Compound	Symmetry	Case	Functional	Result	measured
Ni2Ge	#194	+0.5% (11-20) biaxial strain	r2SCAN+rVV10	N(E) within ~0.2 eV of E_F 0.582 states/eV per atom; strain energy 0.497 meV/atom; avg. in-plane stress (+ = tension) 1.226 GPa	-
Hf3TaC4	P4/mmm	-	r²SCAN	ΔH_f -1.06 eV atom⁻¹	-
Zn3HgCd2S6	#156	-	Stillinger-Weber (force field)	G_Hill 34.28 GPa; Young's modulus (Voigt–Reuss–Hill average) 90.23 GPa; second-order elastic constant C11 135.5 GPa; second-order elastic constant C12 57.34 GPa; second-order elastic constant C13 54.24 GPa; second-order elastic constant C33 132.4 GPa	-
MgAgCsTe2	#119	using the CsAgCdTe2 cell parameters	HSEsol	computed E_g 2.34 eV	-
SnCu2AgAu2	#115	-	BEEF-vdW	volume per atom 20.6 Å³ per atom	-
CsHSe	#11	-	GGA-PBEsol	hole eff. mass (directional harmonic avg.) 0.848 m_e	-
W2SO5	#99	+1% (110) biaxial strain	PBE0	computed minimum direct energy gap 2.582 eV	-
Ti6In2N	Fm-3m	-	GGA-PBEsol	computed E_g 0.00 eV	-
Ag3Ti	#139	-	GGA-PBEsol	net magnetization 0.11 Bohr magnetons per atom	-
AlIn3S6	#8	at a pressure of 4 GPa	DD-RSH-CAM	computed E_g 1.70 eV	-
zinc-blende GaN	#216	+1.2% (110) biaxial strain	LDA	computed minimum direct energy gap 1.866 eV	unstrained GaN (zinc blende, F-43m): band gap 3.28 eV (direct)
PbCsSbBr6	#149	-	r2SCAN0	computed E_g 4.38 eV	-
ZrYBa2O6	#12	+2.4% (001) biaxial strain, out-of-plane dimension fixed	HSE	computed E_g 0.00 eV	-
GaNiFeMn	#44	-	r²SCAN	net magnetization 1.03 Bohr magnetons per atom	GaNiFeMn (F-43m): saturation moment per atom 0.8625 μB (5 K, SQUID magnetometry)
B1 ZrC	-	-	r²SCAN	Poisson's ratio (Voigt–Reuss–Hill average) 0.200; polycrystalline longitudinal elastic wave velocity v_l 8.395 km s⁻¹; polycrystalline shear wave velocity 5.142 km s⁻¹; Θ_D (elastic) 717.2 K	Poisson's ratio 0.196 (cubic, polycrystal, 293 K), longitudinal speed of sound 8.24 km/s (298 K), Debye temperature 699 K (experimental value quoted from Chang)
PdNiTi2La	#107	-	r²SCAN	volume per atom 19.5 Å³ per atom	-